Calculations on NbRu₅Al₄ [P4/mmm] with HSEsol+SOC yield a theoretical band gap of 0.00 eV.
With HSE06, we obtain for W₂PtPd₃ [Pmm2] a theoretical band gap of 0.00 eV.
With r²SCAN, we obtain for the (110) Sr₈RhAu₂ surface [C2/m] (7.6 Å film) a theoretical band gap of 0.00 eV.
Calculations on the (112̄0) NiGeO₃ surface [R3̄] (7.4 Å film) with HSE06 yield a theoretical band gap of 3.55 eV.
With r²SCAN, we obtain for K2CeCuAgS4 [Cm] a theoretical band gap of 0.45 eV.
With PBEsol, we obtain for the (010) Ca₂Pd₂Ga surface [C2/c] (8.5 Å film) a theoretical band gap of 0.00 eV.
With HSE06, we obtain for Ti3VPd8 [C2/m] a theoretical band gap of 0.00 eV.
With HSE06, we obtain for Pb₂SnSTe₂ [Cm] a theoretical band gap of 0.95 eV.
With PBEsol, we obtain for the (010) surface plane of UAs₂ (uranium diarsenide) [Pnma] (5.7 Å film) a theoretical band gap of 0.00 eV. In experiments on bulk UAs2 (P4/nmm), the band gap is 0 eV (a metal, no gap).
With MS1, we obtain for RuAl₆Si₂ [P6̄2m] a theoretical band gap of 0.00 eV.
With PBEsol, we obtain for Cd₄SeS₃ [P4̄3m] a theoretical band gap of 0.81 eV.
With HSE06, we obtain for a (100) slab of Zr₃Ga₃Al (about 10 Å thick (on the ordered crystal's own axes), with Ge for the outermost Al) a theoretical band gap of 0.00 eV.
Calculations on Ba2GeO4 [I4/mmm] with HSE06 yield a theoretical band gap of 4.21 eV.
Calculations on CsRbK₄Br₆ [C2/m] with DSH yield a theoretical band gap of 7.92 eV.
With HSE06, we obtain for W₃CrB₄ [Imm2] a theoretical band gap of 0.00 eV.
With PBEsol, we obtain for Na₅HClF₃ [Cm] a theoretical band gap of 3.81 eV.